Calculated properties

| Compound | Space group | System | measured | Functional | Remark | Result |
|---|---|---|---|---|---|---|
| Mg$_{14}$AlSb | P$\bar{6}$m2 | - | - | optB88-vdW | - | mean atomic volume 22.4 Å3/atom |
| BiTiO$_3$ | R3m | - | - | DFT (PBEsol) | - | bulk modulus 175 GPa |
| HfZr$_3$O$_8$ | Pmm2 | under biaxial strain of +1.6% in the (100) plane | - | DFT (PBE) | - | calculated min. direct gap 4.248 eV |
| NaLiY2S4 | Cm | - | - | mBJ | - | calculated min. direct gap 2.657 eV |
| InGaN$_2$ | R$\bar{3}$m | - | - | WC | - | hole effective mass (harmonic mean over directions) 0.592 m0 |
| W3Re | Immm | +4.5% uniaxial strain along [001], other dimensions held | - | r2SCAN meta-GGA | - | lowest zone-center optical phonon frequency (negative if imaginary) 83.26 1/cm |
| alpha-Sn | Fd-3m | - | volume = 34.19 Å³/atom (diffraction) | DFT (PBE) | - | mean atomic volume 36.9 Å3/atom |
| Ag$_2$In | Cm | under biaxial strain of +1.2% in the (001) plane | - | LAK | - | N(E) within ~0.2 eV of E$_F$ 0.220 states/eV per atom |
| K$_3$SbS$_4$ | Cmc2$_1$ | under biaxial strain of +2% in the (001) plane | - | HSE06@PBE | - | calculated min. direct gap 3.220 eV |
| ScAlN$_2$ | P4/mmm | sheared by +3% between the [100] and [001] axes | - | HSE06 hybrid DFT | - | calculated bandgap 1.74 eV |
| MgZrO$_3$ | Cm | - | - | SevenNet-0 (machine-learned potential) | - | mean atomic volume 12.5 Å3/atom |
| InCu$_3$O$_2$ | Pmma | - | - | DFT (PBEsol) | doubtful: it includes the strain energy of another functional's geometry | formation enthalpy -0.39 eV atom⁻¹ |
| defect chalcopyrite ZnAl$_2$Se$_4$ | - | -1% uniaxial strain parallel to [001] | - | DFT (PBE) | - | lowest zone-center optical phonon frequency (negative if imaginary) 80.48 1/cm |
| Sr$_2$IrCoO$_6$ | P$\bar{1}$ | - | - | PBE+U | - | lattice parameter along the a axis 5.647 Å; unit-cell parameter b 5.675 Å; lattice parameter c 7.916 Å |
| TiRuWN3 | Pm | on the lattice of TiTaWN3 | - | DFT (PBEsol) | - | N(E) within ~0.4 eV of E$_F$ 0.456 states/eV per atom |
| SnSi5C4Ge2 | P3m1 | +1.2% uniaxial strain along [1-100] | - | GFN1-xTB (tight binding) | - | N(E) within ~0.4 eV of E$_F$ 0.114 states/eV per atom; strain energy 1.113 meV atom⁻¹; axial stress under uniaxial loading (tensile positive) 2.084 GPa |